Calculated properties

According to r2SCAN, NbCrO4 [Cmcm] (remark: not the ground state) has an electron effective mass of 0.84 mₑ. At the PBE level, VF3 [R-3c] shows an atomic volume of 13.5 Å^3/atom. As measured, it has a volume of 12.95 Å³/atom (diffraction). At the r²SCAN+D4 level, zinc-blende GaN [F-43m] shows a compression modulus of 204 GPa. When GaN (hexagonal, P63mc) is measured, the bulk modulus is 188 GPa. According to AM05, PdNi3Ge2Si2 [Pm] has a DOS within ~0.2 eV of E_F of 0.300 states/eV per atom. According to GFN1-xTB (tight binding), B20 CoSi (+1.5% equibiaxial strain in (111), other strain components zero) has a minimum optical phonon frequency ω_min at the Γ point (imaginary modes negative) of 154.0 1/cm. At the r²SCAN+rVV10 level, BP [P-6m2] shows an atomic volume of 16.3 Å^3/atom. Experimentally, BP (F-43m) has a volume of 11.77 Å³/atom (diffraction). According to LDA, Sn5S3Se7 [P3m1] has an electron effective mass of 0.35 mₑ. At the r2SCAN level, ScLuYLaO6 [R3] shows an electron effective mass of 0.62 mₑ. According to PBEsol, MoTiCN [Cm] ((001) biaxial strain, ε = -3.6%) has a DOS within ~0.4 eV of E_F of 0.346 states/eV per atom, a strain-induced change in total energy of 52.68 meV per atom and a mean in-plane stress (negative in compression) of -22.91 GPa. According to rev-vdW-DF2, Ge2ZnO3 [P4mm] (constrained to the Sn2ZnO3 lattice) has an electron effective mass of 0.72 mₑ. According to PBE, PrFe6Ge6 [Cmcm] has a unit cell dimension a of 8.250 Å, a lattice constant b of 17.87 Å and a length of lattice vector c of 5.153 Å. At the PBEsol level, TaVC2 [P4/mmm] (on the lattice of TaNbC2) shows a DOS within ~0.2 eV of E_F of 0.582 states/eV per atom and a mean Fermi speed of 4.658 10⁵ m/s.